Volume, by material and method

Mg6Cu16Si7 (Fm-3m). Calculations give 13.4 Å³/atom with r2SCAN, 13.3 Å³/atom with PBEsol and 13.28 Å³/atom with r2SCAN+rVV10. In the lab it is 13.63 Å³/atom (diffraction).

CsB9H14 (P-1). Calculations give 10.09 Å³/atom with r2SCAN. Measurements give 10.08 Å³/atom (diffraction).

SnCl4·8H2O (C2/c). Calculations give 11.05 Å³/atom with r2SCAN+rVV10. In the lab it is 11.94 Å³/atom (200 K, diffraction).

C6H6N6O3 (P21/m). Calculations give 9.9 Å³/atom with r2SCAN+rVV10. In the lab it is 10.78 Å³/atom (293 K, diffraction).